Computed values

Formula  Symmetry  lab value  Method  Remark  Result
Ga1 Nd1 O3  #62  volume = 11.44 Å³/atom (diffraction)  B3LYP  -  volume 11.9 Å³ per atom
B2 Co3 Lu1  #191  a = 4.959, c = 3.035 Å (diffraction)  RPBE  -  lattice constant a 4.985 Å; lattice constant c 3.034 Å
ZnWO4  P2/c  highest zone-centre phonon = 906 cm⁻¹ (Raman spectroscopy)  rVV10  without LO-TO splitting  highest zone-center phonon 857 cm⁻¹
cubic CdIn₂S₄  -  volume = 22.48 Å³/atom (diffraction)  r2SCANh  -  volume 23.1 Å³ per atom
Lu1 N1  #225  volume = 13.53 Å³/atom (diffraction)  HSE06+D3  -  volume 13.1 Å³ per atom
beta-Bi₂Mo₂O₉  -  -  revPBE+D3  D3 may have made this false  highest phonon at Γ with LO-TO splitting 903 cm⁻¹
orthorhombic CaZrO₃  -  a = 4.02 Å (perovskite, pseudocubic cell, on the paper's own axes)  BEEF-vdW  -  lattice constant a 5.814 Å; lattice constant b 8.093 Å; lattice constant c 5.639 Å
Co3 S4  #227  formation enthalpy = -347.5 kJ/mol (linnaeite, 298 K)  r2SCAN+D3  -  formation energy -0.57 eV per atom